{"formula": "beta-copper(I) tetraiodomercurate(II)", "xc": "HSE06", "volume [Å³/atom]": 34.4, "experimental value": "volume = 32.45 Å³/atom (diffraction)"}
{"formula": "In2B2P3As", "sg": "P-4m2", "xc": "HSE06", "bulk modulus [GPa]": 100}
{"formula": "Hg2Te2Se3S", "sg": "No. 8", "xc": "HSE06+D3", "remark": "doubtful: the cell and its end members may not have kept one structure", "energy of mixing from HgTeSe2 and HgTeS2 in the C2/m structure [meV/atom]": 3.811}
{"formula": "CaZn3W4O16", "sg": "No. 3", "xc": "HSE06", "theoretical band gap [eV]": 4.60}
{"formula": "Cu3Ir4Sn2", "sg": "No. 164", "case": "on the lattice of Cu3Ir4Ge2", "xc": "r²SCAN", "mean distance to the nearest neighbour [Å]": 2.529, "mean distance from the Sn site to its 8 nearest neighbours [Å]": 2.572}
{"formula": "MgHg2Zn3O6", "sg": "No. 156", "xc": "GGA-PBEsol", "theoretical band gap [eV]": 0.00}
{"formula": "CoNiTe2O2", "sg": "No. 99", "case": "-2.4% biaxial strain in the (001) plane", "xc": "LDA+U", "net moment [μB/atom]": 0.55}
{"formula": "YAlN2", "sg": "No. 156", "case": "-1% biaxial strain in the (10-10) plane", "xc": "r²SCAN", "lowest optical phonon at the zone centre (negative if imaginary) [cm⁻¹]": 176.2, "mean lattice thermal conductivity at 300 K [W/(m K)]": 20.53, "lattice thermal conductivity across the c axis at 300 K [W/(m K)]": 21.93, "lattice thermal conductivity along the c axis at 300 K [W/(m K)]": 17.74, "mean lattice thermal conductivity at 300 K with a single isotope of each element [W/(m K)]": 20.54}
{"formula": "ZrGe", "sg": "Cmcm", "case": "-1.5% biaxial strain in the (001) plane", "xc": "HSE12", "lowest optical phonon at the zone centre (negative if imaginary) [cm⁻¹]": 109.4}
{"formula": "PdSn2", "sg": "No. 225", "xc": "LDA", "volume [Å³/atom]": 21.8, "experimental value": "PdSn2 (I41/acd): volume = 21.37 Å³/atom (diffraction)"}
{"formula": "Cd3IrAu2", "sg": "No. 123", "xc": "r2SCAN+rVV10+SOC", "density of states within about 0.2 eV of the Fermi level [states/eV per atom]": 0.401}
{"formula": "HfMo5Ge2", "sg": "No. 115", "xc": "GGA-PBEsol", "elastic constant C33 [GPa]": 404.7, "elastic constant C44 [GPa]": 104.0, "Poisson's ratio (Hill average)": 0.278, "longitudinal speed of sound in a polycrystal [km/s]": 5.982, "transverse speed of sound in a polycrystal [km/s]": 3.315, "elastic Debye temperature [K]": 442.4}